Calculated properties

Crystal, Symmetry, Case, Theory, Remark, Result, measured
monoclinic Hf₂ZrTiS₈, "P2/m, #10", -2% isotropic strain within the (001) plane, PBE+D3(BJ), doubtful: the gap is so narrow that the bands may be inverted, electron band mass 0.48 m₀, -
trigonal Cd₂ZnF₆, "P-3m1, #164", -, SevenNet-l3i5 (machine-learned potential), -, Voigt–Reuss–Hill shear modulus 18.93 GPa; isotropic Young's modulus in the Voigt–Reuss–Hill (VRH) scheme 53.22 GPa; elastic stiffness coefficient c11 112.8 GPa; elastic stiffness coefficient c12 79.57 GPa; elastic stiffness coefficient c13 85.85 GPa; elastic stiffness coefficient c33 124.6 GPa, -
Ti5CN4, C2/m, -3% biaxial strain in the (001) plane, DFT (PBEsol), -, mean atomic volume 9.0 A^3/atom, -
trigonal Cd₂HgS₂Te, "P3m1, #156", -, DFT (PBE), -, Voigt–Reuss–Hill shear modulus 13.75 GPa; isotropic Young's modulus in the Voigt–Reuss–Hill (VRH) scheme 37.41 GPa; elastic stiffness coefficient c11 67.47 GPa; elastic stiffness coefficient c12 34.88 GPa; elastic stiffness coefficient c13 30.55 GPa; elastic stiffness coefficient c33 74.61 GPa, -
tetragonal BaHfZn₂, "P4/mmm, #123", +2% [110] uniaxial strain, DFT (PBEsol), -, length of lattice vector a 3.465 angstrom; cell parameter along the c axis 7.627 angstrom; density 8.097 g cm⁻³; mean NN distance 2.958 angstrom; shortest bond length from Hf to its first coordination sphere 2.808 angstrom; longest Hf–neighbour distance in the first coordination sphere 2.836 angstrom, -
cubic Co₃Pt, "Pm-3m, #221", -, EAM (force field), -, bulk modulus 193 GPa, -
PbZn2N2, P2/m, -, DFT (PBEsol), -, electronic DOS in a window of about ±0.2 eV centered on the Fermi energy 0.228 states/eV per atom, -
MnNbSi2, P21, -, DFT (LDA), doubtful: it includes the strain energy of another functional's geometry, formation enthalpy -0.38 eV atom⁻¹, -
AgInSe2, I-42d, on the lattice of AgGaSe2, DFT (r2SCAN), -, mean NN distance 2.529 angstrom; mean bond length between the In site and its 4 nearest neighbours 2.526 angstrom, -
Cd2HgZnS4, P3m1, -1.6% biaxial strain in the (0001) plane, DFT (r2SCAN), -, length of lattice vector a 4.003 angstrom; cell parameter along the c axis 13.63 angstrom; density 5.434 g cm⁻³; mean NN distance 2.457 angstrom; shortest bond length from Cd to its first coordination sphere 2.514 angstrom; longest Cd–neighbour distance in the first coordination sphere 2.522 angstrom, -
cubic SnSiO₄, "F-43m, #216", -, DFT (PBEsol), -, mean atomic volume 22.4 A^3/atom, -
Y2Ga2AlInN6, P1, +0.75% uniaxial strain along [001], PET-OMAD-S (machine-learned potential), -, mean atomic volume 13.7 A^3/atom, -
tetragonal GaAl₃P₂Sb₂, "P-4m2, #115", "+3% biaxial strain in (001), no Poisson relaxation", DFT (PBE), -, theoretical E_g (direct) 0.608 eV, -
tetragonal SnSe, "P4₂/mmc, #131", -, DFT (r2SCAN), -, θ_D from elastic constants 122.9 K, SnSe (phase not stated): Debye temperature = 210 K (80 K)
orthorhombic TiWSn₄, "Fdd2, #43", -, revTPSS, doubtful: it includes the strain energy of another functional's geometry, formation enthalpy -0.17 eV atom⁻¹, -
wurtzite ZnTe, P63mc, started as wurtzite, DFT (PBEsol), -, formation enthalpy -0.39 eV atom⁻¹, ZnTe (F-43m): formation enthalpy = -28.1 kcal/mol (298 K)
cubic BN, "F-43m, #216", -, HSE06@PBE, -, theoretical E_g (direct) 10.62 eV, "BN (hexagonal (layered), P63/mmc): smallest direct gap = 6.42 eV (film, 300 K, photocurrent excitation spectroscopy)"
tetragonal RbCuTe, "P4/nmm, #129", -, DFT (PBE), -, lowest ω_opt(Γ) (< 0 if imaginary) -28.39 1/cm, -
SiO2, Pnma, -, HSE06@PBE, -, theoretical bandgap 7.22 eV, "SiO2 (α-quartz, P3121): band gap = 8.9 eV"
Nd2ZnVO6, P4/mmm, -, MACE-MPA-0 (machine-learned potential), -, mean atomic volume 12.0 A^3/atom, -
HfTi5Si6, Pmmm, at 20 GPa, DFT (r2SCAN), -, theoretical bandgap 0.00 eV, -
RbNb2O5, Cmmm, -, WC, -, electronic DOS in a window of about ±0.4 eV centered on the Fermi energy 0.207 states/eV per atom, -
tetragonal K₂PbSnBr₆, "P4/mmm, #123", -, B3LYP, -, theoretical bandgap 1.89 eV, -
trigonal ZrMoN₂, "P-3m1, #164", -, PW91, doubtful: it includes the strain energy of another functional's geometry, formation enthalpy -0.87 eV atom⁻¹, -
monoclinic Sc₂AlN₃, "C2/m, #12", -, DFT (PBE), -, electron band mass 0.24 m₀, -
orthorhombic B₄N₃As, "Amm2, #38", -, r2SCAN+rVV10, -, mean atomic volume 11.0 A^3/atom, -
cubic Mg₃ZnO₄, "Pm-3m, #221", -, DFT (LDA), -, mean atomic volume 9.1 A^3/atom, -
orthorhombic WMo, "Cmme, #67", +3% isotropic strain within the (100) plane, CHGNet 0.3.0 (machine-learned potential), -, ΔE vs. the undeformed cell 20.98 meV atom⁻¹; mean in-plane normal stress in the tension-positive convention 6.388 GPa, -
wurtzite AlAs, P63mc, "+3% biaxial strain in the (0001) plane, other dimensions held", DFT (PBEsol), doubtful, ε_∞ (isotropic average) 9.902; orientationally averaged refractive index in the long-wavelength limit 3.147, "unstrained AlAs (F-43m): electronic permittivity = 8.16, refractive index = 3.11 (at 633 nm)"
SnZnSi2O6, C2/c, +2.25% biaxial strain in the (100) plane, DFT (PBEsol), -, electron band mass 1.01 m₀, -
B2 MgAg, -, +1.5% isotropic strain within the (111) plane, DFT (r2SCAN), -, mean atomic volume 18.4 A^3/atom, unstrained MgAg (Pm-3m): volume = 16.85 Å³/atom (diffraction)
hexagonal Ba₃SrNb₂O₉, "P6₃/mmc, #194", "-2.25% biaxial strain in (0001), no Poisson relaxation", DFT (PBE), -, ΔE vs. the undeformed cell 12.35 meV atom⁻¹; mean in-plane normal stress in the tension-positive convention -5.193 GPa, -